Calculated properties

Q: What does evGW0 give for galena (PbS) (at the r2SCAN+rVV10 geometry)?
A: The calculated band gap is 0.95 eV.
In experiments on it, the band gap is 0.41 eV (cubic, 298 K).

Q: What does DFT (PBEsol) give for Sc2Co (I4/mcm)?
A: The volume is 17.9 Å³/atom.
In experiments on Sc2Co (I4/mcm), the volume is 19.04 Å³/atom (diffraction).

Q: What does HSEsol give for rock salt RbI?
A: The elastic constant C33 is 27.7 GPa, the elastic constant C44 is 3.0 GPa and the elastic constant C66 is 3.0 GPa.
As measured, it has a C44 of 2.92 GPa (NaCl structure, single crystal, 4.2 K, adiabatic).

Task: estimate the PBEsol-1/2 result for delafossite AgInO2 (structure from r2SCAN relaxation).
Answer: calculated least direct gap 2.42 eV
When it is measured, the smallest direct gap is 3.0 eV (3-layer polytype, powder, diffuse reflectance).

Q: What does PBE+D3 give for orthorhombic Ni2Si?
A: The isotropic shear modulus is 72.6 GPa, the isotropic Young's modulus is 196 GPa, the isotropic Poisson's ratio is 0.347, the elastic constant C11 is 263 GPa, the elastic constant C12 is 157 GPa and the elastic constant C13 is 151 GPa.
In the lab, it shows a Young's modulus of 160.88 GPa.

Task: estimate the hybrid DFT (HSE06) result for Cs3Cu2I5 (Pnma) (at the r2SCAN+rVV10 geometry).
Answer: calculated least direct gap 3.86 eV
As measured, Cs3Cu2I5 (Pnma) has an optical gap of 4.25 eV (as the lowest-energy peak, at 10 K, by photoluminescence excitation spectroscopy, on a single crystal).

Q: What does PBE+D3 give for Ni?
A: The bulk modulus is 219 GPa.
Experiment gives it a bulk modulus of 177.3 GPa (fcc).

Q: What does RPBE give for Pb3Bi(PO4)3 (Cc)?
A: The volume is 16.4 Å³/atom.

Q: What does optB88-vdW give for Sr2CdGe2OS6 (P-421m)?
A: The volume is 24.3 Å³/atom.

Q: What does DFT (PBEsol) give for inverse spinel MgIn2S4 (Imma)?
A: The bulk modulus is 72 GPa.

Task: estimate the DFT (PBEsol) result for delafossite CuAlO2 (R-3m).
Answer: lattice constant a 2.850 Å and lattice constant c 16.903 Å
Experiment gives CuAlO2 (R-3m) a = 2.858, c = 16.958 Å (delafossite).

Task: estimate the RPBE result for Gd4GaSbS9 (Aea2).
Answer: lattice constant a 13.781 Å, lattice constant b 14.211 Å and lattice constant c 14.558 Å
In the lab, it shows a = 13.573, b = 13.896, c = 14.098 Å (293 K, diffraction, on the paper's own axes).

Q: What does LC-ωPBE give for BaGa4Se7 (Pc) (at the r2SCAN+rVV10 geometry)?
A: The calculated least direct gap is 7.18 eV.
Measurements on it find a band gap of 2.64 eV.

Q: What does r²SCAN+D3 give for monoclinic NiP2 (C2/c) (remark: D3 may have made this false)?
A: The calculated band gap is 0.44 eV.
In the lab, it shows an optical gap of 0.73 eV (300 K, direct).

Q: What does HSEsol give for Ca12Al14O33 (I-4)?
A: The calculated least direct gap is 3.27 eV.
In the lab, Ca12Al14O33 (I-43d) shows a band gap of 7.0 eV (stoichiometric insulating C12A7, approximate).

Task: estimate the DFT (r2SCAN) result for KBaB5O9 (P21/c).
Answer: lattice constant c 8.478 Å and cell angle β 104.56 degrees